Within r2SCAN meta-GGA, Ir4Si5 (P-4c2, No. 116) is found to have a mean atomic volume of 14.9 Å3/atom.

HoBeB4 (Cmmm, No. 65) was studied in r2SCAN meta-GGA, where its mean atomic volume equals 9.3 Å3/atom.

MgGa2WO4Se2 (P3m1, No. 156) was studied in r2SCAN+rVV10, where its mean atomic volume equals 14.1 Å3/atom.

Mg2InH2 (I4/mmm, No. 139) was studied in GGA-PBEsol, where its mean atomic volume equals 14.1 Å3/atom.

Sc3Au3Sb4 (I-43d, No. 220) was studied in r2SCAN meta-GGA, where its mean atomic volume equals 22.4 Å3/atom.

WRe2C (P6_3/mmc, No. 194) was studied in r2SCAN meta-GGA, where its mean atomic volume equals 12.8 Å3/atom.

Within r2SCAN meta-GGA, RbTiF5 (Imma) is found to have a mean atomic volume of 17.4 Å3/atom.

Cs2LuGaO4 (P6_3mc, No. 186) was studied in r2SCANh, where its mean atomic volume equals 22.7 Å3/atom.

Within r2SCAN+rVV10, NaLiPbSnBi6 (P3m1, No. 156) is found to have a mean atomic volume of 32.5 Å3/atom.

CsAuP (C2/m, No. 12) was studied in r2SCAN meta-GGA, where its mean atomic volume equals 30.8 Å3/atom.

Within HSE06 hybrid DFT, BaMg2P2 (P-3m1, No. 164) is found to have a mean atomic volume of 25.0 Å3/atom.

CuGeP2 (Pmc2_1, No. 26) was studied in r2SCAN meta-GGA, where its mean atomic volume equals 18.5 Å3/atom.

Within r2SCAN meta-GGA, lithium superoxide (LiO2) (Cmc2_1, No. 36) is found to have a mean atomic volume of 8.8 Å3/atom. In the lab, LiO2 (Fm-3m) shows a volume of 8.59 Å³/atom (diffraction).

Within r2SCAN meta-GGA, ScHf2Ir2PtSnBiTe (Cm, No. 8) is found to have a mean atomic volume of 21.5 Å3/atom.

Within r2SCAN+rVV10, zinc antimonite (ZnSb2O4) (P4_2/mbc, No. 135) is found to have a mean atomic volume of 15.2 Å3/atom. Experiment gives ZnSb2O4 (P42/mbc) a volume of 15.28 Å³/atom (diffraction).

LaTiSbO6 (P312, No. 149) was studied in r2SCAN meta-GGA, where its mean atomic volume equals 13.6 Å3/atom.

MgSn2S4 (Fd-3m) was studied in r2SCAN+rVV10, where its mean atomic volume equals 23.4 Å3/atom.

Within r2SCAN meta-GGA, Zr3TaO3NS4 (P2_1, No. 4) is found to have a mean atomic volume of 15.3 Å3/atom.

Within r2SCAN+U, Cu3O2 (Cmmm, No. 65) is found to have a mean atomic volume of 15.6 Å3/atom.

Ta2MoC3 (P63/mmc) was studied in r2SCAN meta-GGA, where its mean atomic volume equals 10.8 Å3/atom.

Within r2SCAN meta-GGA, Ta3W2B12 (R-3m, No. 166) is found to have a mean atomic volume of 9.2 Å3/atom.

Within r2SCAN meta-GGA, Ti6NbCN6 (P6_3/mmc, No. 194) is found to have a mean atomic volume of 9.7 Å3/atom.

Li5Sc4NbRh4HgSn5 (I-4, No. 82) was studied in r2SCAN meta-GGA, where its mean atomic volume equals 16.9 Å3/atom.

Within r2SCAN+rVV10, BeB23As23Te (P3m1, No. 156) is found to have a mean atomic volume of 13.9 Å3/atom.